Calculated properties

According to DFT-PBE, TlGaPAs (Pmm2) (remark: doubtful) has a Hill shear modulus of 30.43 GPa, an aggregate Young's modulus Y (VRH) of 77.00 GPa, a Voigt-Reuss-Hill Poisson ratio ν_VRH of 0.265, a speed of sound (longitudinal, polycrystalline) of 3.966 km s⁻¹, a transverse elastic wave velocity in the polycrystal of 2.243 km s⁻¹ and an elastic Debye temperature θD of 250.4 K.
According to HSE06@PBE, SrGeCl4 (P4/nmm) has a theoretical band gap Eg of 4.11 eV.
According to PET-OMAD-S (machine-learned potential), ordered Ge0.5Si0.5O2 (P63) (-1.5% uniaxial strain along [0001]) has an E_strain of 2.076 meV/atom and a stress along the uniaxial loading direction (positive for tension) of -2.588 GPa.
According to PET-OMat-S (machine-learned potential), NaS (Pm-3m) (at 6 GPa) has an average volume per atom of 17.3 Å3/atom. In the lab, NaS (R-3m) at ambient pressure shows a volume of 26.23 Å³/atom (diffraction).
According to LDA (VWN), a two-dimensional (2D) nanosheet of ZrSSe has a theoretical smallest valence-to-conduction band gap at the same k-point of 1.150 eV.
At the r2SCAN+rVV10 level, 1T-TaS2 (P-3m1) (at 4 GPa) shows an electronic DOS in a window of about ±0.2 eV centered on the Fermi energy of 0.461 states/eV per atom and a mean magnitude of the group velocity on the Fermi surface of 5.718 10⁵ m/s.
At the DFT-r2SCAN level, AuO2 (I41/amd) shows a mass density of 9.261 g/cc, a mean distance to the closest neighbouring atom of 2.016 Å, a lattice parameter a of 4.168 Å, a unit-cell edge length c of 9.454 Å and a shortest interatomic distance involving Au of 2.016 Å.
According to DFT-PBE, Ag4CuNiSn2 (Pm) (-3.6% biaxial strain in the (001) plane, other dimensions held) has an electronic DOS in a window of about ±0.2 eV centered on the Fermi energy of 0.371 states/eV per atom, an E_strain of 32.70 meV/atom and an average in-plane stress (σxx + σyy)/2 (tensile > 0) of -9.044 GPa.
According to DFT (LDA), Ti2CS2 (I4/mmm) has a ΔEf of -0.82 eV/atom.
According to DFT (LDA), ZrNb (Cmmm) has an electronic DOS in a window of about ±0.2 eV centered on the Fermi energy of 1.679 states/eV per atom and a mean magnitude of the group velocity on the Fermi surface of 4.363 10⁵ m/s.
At the MACE-MPA-0 (machine-learned potential) level, ordered CuIn0.5Ga0.5O2 (P-3m1) (-2% uniaxial strain along [0001]) shows an E_strain of 4.584 meV/atom and a stress along the uniaxial loading direction (positive for tension) of -5.695 GPa.
At the DFT-PBE level, Co2PtPd (Pmmm) (spins alternating (110) planes) shows an electronic DOS in a window of about ±0.4 eV centered on the Fermi energy of 1.779 states/eV per atom and a largest local spin magnetic moment μ_spin of 1.810 μ_B.
At the DFT (LDA) level, ordered AlP0.5As0.5 (P3m1) (+0.5% uniaxial strain along [11-20]) shows a strain averaged over the two transverse directions of -0.133 %.
According to DFT-PBE, TaV2MoSe6 (R3) (+1.5% biaxial strain in the (0001) plane) (remark: doubtful) has a lattice parameter a of 6.432 Å, a unit-cell edge length c of 17.31 Å, a mass density of 6.847 g/cc, a mean distance to the closest neighbouring atom of 2.557 Å, a distance from vanadium to the closest atom in its first coordination shell of 2.542 Å and a longest V–X distance (X = first-shell neighbor) of 2.858 Å.
According to SevenNet-l3i5 (machine-learned potential), CaZn5O6 (P-4m2) has a ΔEf of -1.63 eV/atom.
According to DFT (LDA), Tl3Mg (P63/mmc) (+3% uniaxial strain along [11-20], other dimensions held) (remark: doubtful) has an electronic DOS in a window of about ±0.2 eV centered on the Fermi energy of 0.442 states/eV per atom.
At the PBE+D3 level, ordered InTe0.125S0.375Se0.5 (P3m1) (+2% uniaxial strain along [1-100]) (remark: doubtful: the gap is so narrow that the bands may be crossed or inverted) shows a theoretical smallest valence-to-conduction band gap at the same k-point of 0.033 eV.
At the DFT (LDA) level, ordered Ga0.5Al0.5P (P-4m2) shows an average ε∞ of 9.800 and a long-wavelength refractive index n∞ averaged over polarisation directions of 3.131.
At the DFT-PBE level, MnPtNi2 (P2/m) shows a mass density of 11.81 g/cc, a mean distance to the closest neighbouring atom of 2.605 Å, a lattice parameter a of 4.440 Å, a unit-cell edge length b of 2.727 Å, a unit-cell edge length c of 4.485 Å and an angle between the a and c axes of the conventional cell of 108.0 deg.
At the DFT-PBE level, α-GaN (+1% biaxial strain in the (0001) plane) shows a lattice parameter a of 3.251 Å, a unit-cell edge length c of 5.220 Å, a mass density of 5.822 g/cc, a mean distance to the closest neighbouring atom of 1.978 Å, a distance from gallium to the closest atom in its first coordination shell of 1.978 Å and a longest Ga–X distance (X = first-shell neighbor) of 1.980 Å. When unstrained GaN (P63mc) is measured, a = 3.189, c = 5.186 Å (300 K). When unstrained GaN (wurtzite, P63mc) is measured, the density is 6.1 g/cm³ (300 K).
At the PBE+D3 level, ordered Cd0.5Hg0.5S0.75Te0.25 (P3m1) shows a ΔEf of -0.36 eV/atom.
At the MACE-MPA-0+D3(BJ) (machine-learned potential) level, ScTaO4 (Cmmm) shows an average volume per atom of 12.0 Å3/atom.
According to DFT-PBEsol, ordered AlTa0.5Nb0.5O4 (Pnc2) (+1.5% biaxial strain in the (100) plane, other dimensions held) has a CBM effective mass of 1.03 m₀.
According to DFT-PBE, Sr2InTaO6 (C2/m) (+1% biaxial strain in the (100) plane) has an average volume per atom of 14.0 Å3/atom. Measurements on unstrained Sr2InTaO6 (C2/m) find a volume of 13.61 Å³/atom (diffraction).